First-principles data

Pd6BePb intermetallic in #123 | r²SCAN | ΔEf: -0.22 eV atom⁻¹
Na2 O3 Te1 in #4 | r²SCAN | calculated smallest direct band-gap energy Eg,dir: 3.54 eV
Ba2LuTaO6 (barium lutetium tantalum oxide) in #225 | HSE06 | volume per atom: 14.7 Å3/atom
CeIrGe2 in Cmcm | r²SCAN | crystallographic density Dx: 9.77 g/cm3 | energy relative to competing phases: 16 meV/atom | cohesive energy: 5.57 eV atom⁻¹ | D(EF): 0.71 per eV per atom
rhombohedral GeTe | HSEsol | calculated smallest direct band-gap energy Eg,dir: 0.90 eV | crystallographic density Dx: 6.26 g/cm3 | energy relative to competing phases: 14 meV/atom [lab value: density 6.14 g/cm³]
TlScAlF7 (thallium scandium aluminum fluoride) in #4 | r²SCAN+rVV10 | net spin moment: 0.00 Bohr magnetons per atom
Li2RuNbO6 in R3 | r²SCAN | volume per atom: 10.2 Å3/atom
Cs2CrF6 in Fm-3m | r²SCAN+U | calculated smallest direct band-gap energy Eg,dir: 1.27 eV
O6 S1 Sc2 in #81 | r²SCAN | volume per atom: 11.5 Å3/atom
U4PuN5 (uranium plutonium nitride) in #8 | r²SCAN | net spin moment: 0.00 Bohr magnetons per atom
ZrReB (zirconium rhenium boride) in #51 | r²SCAN | volume per atom: 13.7 Å3/atom
CeYPt4 intermetallic in #216 | r²SCAN | volume per atom: 19.1 Å3/atom
Ba1 Cr1 H1 O2 in #40 | r²SCAN | largest atom-resolved magnetic moment: 2.12 μB | saturation magnetization: 0.00 T | energy gain of the FM state over the most stable alternative spin configuration: -203 meV per magnetic atom
As1 Fe1 Mg1 O5 in #15 | r²SCAN | degree of spin polarisation of a current flowing in the best direction: 0.0 % | maximum altermagnetic spin splitting: 0.00 eV | average altermagnetic spin splitting: 0.000 eV | energy gain of the most stable altermagnetic configuration over the lowest non-altermagnetic one: -6.0 meV per magnetic atom
At17 Ca4 Gd3 in #1 | r²SCAN (remark: the magnetic order is undecided) | net spin moment: 0.88 Bohr magnetons per atom
AgAuF8 (silver gold fluoride) in #2 | GGA-PBE | volume per atom: 16.1 Å3/atom
Pb2FeNbO6 in Amm2 | r²SCAN+U | net spin moment: 0.00 Bohr magnetons per atom
NaAgF4 in C2/m | r²SCAN | crystallographic density Dx: 3.94 g/cm3 | energy relative to competing phases: 26 meV/atom | cohesive energy: 3.11 eV atom⁻¹ [lab value: NaAgF4 (KBrF4 type, I4/mcm): density 4.23 g/cm³ (powder, X-ray density)]
ReOsSi4 in Cm | r²SCAN | volume per atom: 14.4 Å3/atom
HgFe2TaO6 (mercury iron tantalum oxide) in #2 | r²SCAN+U | volume per atom: 16.9 Å3/atom
RhSn2 in Fm-3m | r²SCAN | incompressibility: 115 GPa
HgCdSe2 in I-42d | a Pourbaix diagram (r²SCAN+rVV10, with tabulated energies of ions and oxides) | max. ΔG_pbx (pH 13, −0.7 to 0.7 V): 0.62 eV atom⁻¹
Cs13Bi3F4 (cesium bismuth fluoride) in #229 | r²SCAN | volume per atom: 43.6 Å3/atom
CsAgBr2 (cesium silver bromide) in #63 | r²SCAN | net spin moment: 0.00 Bohr magnetons per atom